Calculated properties

* PbSi2N4 (Pm), at 10 GPa: GFN1-xTB (tight binding) atomic volume 11.8 Å³ per atom
* monoclinic Cu6SnMoS8 (Pm): DFT (PBEsol) minimum first-shell coordination distance d_min of Sn 2.421 Å, largest Sn–ligand distance in the first coordination shell 2.428 Å
* GaAlO3 (R-3c): DFT-LDA (remark: doubtful: it includes the strain energy of another functional's geometry) formation energy per atom -2.69 eV per atom
* trigonal In2B2N3P (P3m1): PET-OMat-S (machine-learned potential) frequency of the lowest Γ-point optical mode (negative values denote imaginary frequencies) -219.7 cm-1
* cubic lithium yttrium bromide (Fm-3m): DFT (r2SCAN) formation energy per atom -1.76 eV per atom
* orthorhombic CrCS (Pmn21), +1.6% biaxial strain in the (001) plane: MACE-MPA-0 (machine-learned potential) (remark: doubtful: it relaxed to a cell whose proportions differ from the given one's by over 8%) atomic volume 12.4 Å³ per atom
* rhombohedral W3CP2 (R32): DFT (PBEsol) (remark: without LO-TO splitting) highest Γ-point phonon frequency 495 cm-1
* cubic Zn2FeSi (Fm-3m): DFT-LDA (remark: not the ground state) calculated energy band gap 0.00 eV
* YGa2BN4 (Pm): DFT (PBE) atomic volume 11.5 Å³ per atom
* cubic LuAuSn (F-43m), at 2 GPa: MACE-MPA-0 (machine-learned potential) frequency of the lowest Γ-point optical mode (negative values denote imaginary frequencies) 119.8 cm-1
* Ge2Si (Pmn21): DFT (r2SCAN) formation energy per atom 0.02 eV per atom
* monoclinic Ag2CuSn (P21/m), +1% biaxial strain in the (001) plane: DFT (r2SCAN) atomic volume 17.4 Å³ per atom
* trigonal Ba3HfTi2O9 (P-3m1): DFT (r2SCAN) atomic volume 13.3 Å³ per atom
* hexagonal GeSb2Te4 (R-3m): optB88-vdW me* 0.12 m_0
* wurtzite indium(III) phosphide: MACE-MPA-0 (machine-learned potential) frequency of the lowest Γ-point optical mode (negative values denote imaginary frequencies) 59.34 cm-1
* NiAs-type titanium arsenide, -0.8% biaxial strain in the (0001) plane: DFT (PBEsol) (remark: without LO-TO splitting) highest Γ-point phonon frequency 289 cm-1
* ScInSnSiO7 (P1): DFT (PBEsol) atomic volume 13.1 Å³ per atom
* orthorhombic zirconium titanate (Cmmm): PET-OMAD-S (machine-learned potential) (remark: without LO-TO splitting) highest Γ-point phonon frequency 772 cm-1 [experiment: ZrTiO4 (alloy, Pbcn): highest zone-centre phonon = 799 cm⁻¹ (Raman spectroscopy)]
* Li2AuGe (F-43m): DFT (PBEsol) N(E) within ~0.2 eV of EF 0.254 states/eV per atom, avg. Fermi velocity vF 9.861 10⁵ m/s
* L21 Ni2MnSn, -0.8% biaxial strain in the (111) plane: DFT (PBEsol) atomic volume 13.1 Å³ per atom [experiment: unstrained Ni2MnSn (Fm-3m): volume = 13.91 Å³/atom (diffraction)]
* tetragonal potassium hexafluoroantimonate(V) (P42/mcm), at 10 GPa: revTPSS hole effective mass (harmonic mean over directions) 4.088 m_0
* wurtzite CdSe (P63mc): hybrid DFT (HSE06) calculated minimum direct band gap 1.309 eV [experiment: band gap = 1.7 eV (hexagonal)]
* Ba2GeVS6 (P-3m1): PET-OMat-S (machine-learned potential) formation energy per atom -1.11 eV per atom
* orthorhombic PZT 50/50 (Pmm2), -2.25% biaxial strain in the (100) plane: SevenNet-0 (machine-learned potential) strain energy 8.208 meV per atom, ⟨σ∥⟩ (tension positive) -4.570 GPa
* monoclinic SiGe (P21/m): DFT-LDA hole effective mass (harmonic mean over directions) 0.159 m_0
* tetragonal TaNbRu2 (P4mm), +3% biaxial strain in the (110) plane: DFT (PBEsol) N(E) within ~0.4 eV of EF 0.848 states/eV per atom, strain energy 25.79 meV per atom, ⟨σ∥⟩ (tension positive) 7.981 GPa
* hexagonal GeSiC2 (P-6m2): r2SCAN+rVV10 atomic volume 15.0 Å³ per atom
* TaWS2Se2 (P3m1): PBE+D3(BJ) formation energy per atom -0.85 eV per atom
* monoclinic CsRbSc2Se4 (C2/m), -1% uniaxial strain along [001]: SevenNet-0 (machine-learned potential) strain energy 0.441 meV per atom, axial stress under uniaxial loading (tensile positive) -0.482 GPa
* tetragonal HfZrSe4 (P-4m2): DFT (PBEsol) lattice parameter a 4.572 Å, lattice parameter c 6.624 Å, crystallographic density Dx 7.022 g/cm3, nearest-neighbor distance averaged over all atoms 2.661 Å, shortest interatomic distance involving Zr 2.666 Å
* orthorhombic Na6Cl5I (Cmmm): PET-OMat-S (machine-learned potential) atomic volume 25.4 Å³ per atom
* hexagonal Sc2SeTe2 (P-6m2), -1% biaxial strain in the (0001) plane: DFT (PBE) strain energy 2.537 meV per atom, ⟨σ∥⟩ (tension positive) -1.379 GPa